Calculated properties

* molybdenum ruthenium nickel silicide (Mo2RuNiSi2) (Ima2, No. 46): r²SCAN calculated VBM–CBM gap 0.00 eV
* Ca2Pd6Ga intermetallic (C2/m, No. 12), -2% uniaxial strain along [100]: HSE06 mean density of states in a window of roughly ±0.2 eV centred on EF 0.243 states/eV per atom, elastic strain energy 2.200 meV/atom, longitudinal stress in uniaxial tension (+) or compression (−) -1.957 GPa
* HfPt6Ge6 (P6/mmm): LDA (remark: doubtful: it includes the strain energy of another functional's geometry) E_f -0.26 eV/atom
* MoMn2Al5 intermetallic (I4/mmm, No. 139): LDA mean density of states in a window of roughly ±0.2 eV centred on EF 0.637 states/eV per atom, spin polarization near EF -4.90 %, maximum local spin moment 2.119 Bohr magnetons
* C1 N2 Zn1 (R-3m, No. 166): rSCAN (remark: doubtful: it includes the strain energy of another functional's geometry) E_f -0.12 eV/atom
* CaAl2S4 (I422), -1.6% uniaxial strain along [100]: TASK conduction-band effective mass 0.54 m_e
* barium lanthanum tantalum oxide (Ba2LaTaO6) (P21/c, No. 14), +1.2% biaxial strain in the (010) plane: PET-MAD-S 1.6 (machine-learned potential) (remark: doubtful) elastic strain energy 3.040 meV/atom, average in-plane normal stress (+ tensile, − compressive) 2.500 GPa
* monoclinic Ag2CO3, -1.5% uniaxial strain along [100]: BEEF-vdW V/N 13.9 Å³/atom; vs experiment: unstrained Ag2CO3 (P21/m): volume = 12.57 Å³/atom (diffraction)
* CN6O (Pnma): PET-MAD-S 1.6+D3(BJ) (machine-learned potential) V/N 13.3 Å³/atom; vs experiment: volume = 13.58 Å³/atom (150 K, diffraction)
* SrMnBi2 intermetallic (I-4m2, No. 119), at 1.5 GPa: r²SCAN maximum local spin moment 4.092 Bohr magnetons; vs experiment: SrMnBi2 (I4/mmm) at ambient pressure: ordered moment = 3.75 μB (single crystal, for Mn, 10 K, single-crystal neutron diffraction)
* Cd4S2SeTe (I-42m): r²SCAN conduction-band effective mass 0.11 m_e
* hafnium zirconium chromium nitride (Hf2Zr2CrN5) (Immm, No. 71), spins alternating (001) planes: PBEsol mean density of states in a window of roughly ±0.4 eV centred on EF 0.357 states/eV per atom, maximum local spin moment 2.452 Bohr magnetons, energy difference ΔE relative to the ferromagnetically initialised solution 2.47 meV per Cr atom
* C2H7N3O2 (P-1): rVV10 conduction-band effective mass 3.36 m_e
* cotunnite-type PbBr2 (Pnma, No. 62): HSE06 calculated Eg (direct) 4.129 eV; vs experiment: band gap = 4.1 eV (8 K, two-photon excitation spectroscopy)
* Cu1 S2 Se1 Si1 (C2/m, No. 12): r2SCAN+rVV10 V/N 20.6 Å³/atom
* W3Pt intermetallic (Pm-3n, No. 223), +2% biaxial strain in the (001) plane: EAM (force field) elastic strain energy 23.30 meV/atom, average in-plane normal stress (+ tensile, − compressive) 11.06 GPa
* Nb8Mn intermetallic (Fmmm, No. 69), at 4 GPa: PBEsol V/N 16.4 Å³/atom
* zirconium copper fluoride (ZrCuF6) (Fm-3m, No. 225), on the lattice of ZrAuF6: LAK calculated VBM–CBM gap 0.00 eV
* Nb2AlW12 (I4/m), +3% shear strain between [110] and [001]: HSE06 mean density of states in a window of roughly ±0.4 eV centred on EF 0.471 states/eV per atom, elastic strain energy 4.825 meV/atom, shear stress component 3.332 GPa
* C8H10N2O6 (P1), at 3 GPa: HSE06+D3 calculated VBM–CBM gap 3.62 eV
* ordered HgS0.5Se0.25Te0.25 (P-4m2, No. 115): PBEsol+D3(BJ) (remark: doubtful: it includes the strain energy of another functional's geometry) E_f -0.12 eV/atom
* Al6MoO12 (R-3): HSE06 calculated Eg (direct) 3.991 eV, Hill-averaged shear modulus GH 124.0 GPa, modulus of elasticity (Hill average) 317.7 GPa, single-crystal elastic constant C11 405.9 GPa, single-crystal elastic constant C12 141.0 GPa, single-crystal elastic constant C13 177.6 GPa
* lanthanum yttrium scandium oxide (La3YSc2O9) (P3m1, No. 156), on the lattice of La3YLu2O9: r²SCAN directionally averaged hole effective mass (harmonic mean) 4.159 m_e
* titanium vanadium chromium nitride (TiV2CrN4) (R3m, No. 160): PET-OMat-S (machine-learned potential) wavenumber of the lowest-lying optical phonon at the Brillouin zone centre (negative if imaginary) 94.38 cm^-1